Calculated properties

| Crystal | Symmetry | Case | measured | Theory | Remark | Result |
|---|---|---|---|---|---|---|
| ordered CsCd0.5Hg0.5Cl3 | #225 | - | - | LDA | doubtful: the cell is unstable against strain in DFT | shear modulus (Hill average) 14.22 GPa; Young's modulus (Hill average) 38.40 GPa; Poisson's ratio (Hill average) 0.350; longitudinal speed of sound in a polycrystal 3.575 km/s; transverse speed of sound in a polycrystal 1.718 km/s; elastic Debye temperature 191.0 K |
| Bi2Sb2PO4Cl | #8 | - | - | PBE | - | volume 18.9 Å³ per atom |
| AgHF2 | R-3m | neutral Ag vacancy, 52-atom cell, from the pure elements | - | SevenNet-0 (machine-learned potential) | - | defect formation energy 0.22 eV |
| LaNi2Si (11-20) surface | #166 | 6.0 Å film | - | r²SCAN | - | mean distance to the nearest neighbour 2.432 Å; distance between the film's outermost nuclei 4.261 Å; shortest distance between two atoms 2.269 Å |
| TaW2Mo2N5 | #187 | point defect Nb_W, 1 in 8 | - | PBE | - | substitution energy -2.29 eV |
| Sn2S3Se | C2/m | sheet, 1 layer | - | PBE+D3(BJ) | - | energy of formation -0.42 eV per atom |
| ordered GaTe0.5Se0.25S0.25 | #156 | point defect S_Te^0 (site 2 of 2), 32-atom cell, from the pure elements | - | PBE+D3(BJ) | - | defect formation energy -0.91 eV |
| ordered Zn0.25Cd0.75Te | #215 | point defect H_i^0, 32-atom cell, from the pure elements | - | PBE+D3 | doubtful: it includes the strain energy of another functional's geometry | defect formation energy 2.18 eV |
| r-boron nitride | - | free-standing 2D crystal, 4 layers | BN (cubic, F-43m): electron affinity -0.3 eV | r²SCAN | doubtful | electron affinity 1.43 eV |
| Ta2Nb2CN3 | #156 | - | - | PET-OMat-S (machine-learned potential) | - | volume 10.9 Å³ per atom |
| Si3Ge | P-4m2 | - | - | PBE | - | highest zone-centre vibration of the computed cell 482.7 cm⁻¹; energy of mixing from Si and Ge in the Fd-3m structure 16.01 meV/atom |
| alpha-elemental boron | #166 | point defect V_B^0 (6-fold site), 48-atom cell | undoped B (phase not stated): band gap 1.6 eV (298 K, indirect) | r²SCAN | - | theoretical widest gap near the Fermi level 0.531 eV; theoretical gap between filled and empty levels 0.000 eV |
| Ba2ZrNbO6 | Fm-3m | Sb substituting for Nb, 1 in 4 | - | LDA | doubtful: it includes the strain energy of another functional's geometry | substitution energy 4.97 eV |
| NiFe | #65 | - | NiFe (P4/mmm): volume 11.49 Å³/atom (diffraction) | PBE | - | volume 11.3 Å³ per atom |
| titanium orthosilicate | #13 | point defect N_O (next to 2 Si and 1 Ti), 12.5% N | - | SCAN | doubtful | theoretical widest gap near the Fermi level 1.402 eV |
| InGaAlSb3 | #25 | point defect Se_Sb (site 4 of 6), 1 in 12 | - | LDA | doubtful: it includes the strain energy of another functional's geometry | substitution energy -0.18 eV |